First-principles data

crystal	symmetry	experimental value	theory	remark	result
Au1 Co1 Cu2 Ge1 Re1	Pmma	-	r2SCAN	the magnetic order is undecided	net magnetization 0.18 μB/atom
Ni4SiB	P4/nbm	-	r2SCAN	-	cell volume per atom 9.8 Å³/atom
Cu1 O4 Se1	Pnma	ordered moment = 0.9 μB (for Cu, give or take 0.1, at 7.2 K, by neutron diffraction, on a powder)	r²SCAN+U+rVV10	-	maximum magnetic moment on an individual atom 0.75 Bohr magnetons; saturation magnetisation μ_0M_s 0.00 T; lowest energy among non-FM spin configurations, referenced to FM -7 meV per magnetic atom
Ca3 O5 Si1	P63mc	Ca3 O5 Si1 (Cm): volume = 13.36 Å³/atom (diffraction)	r2SCAN	-	cell volume per atom 13.6 Å³/atom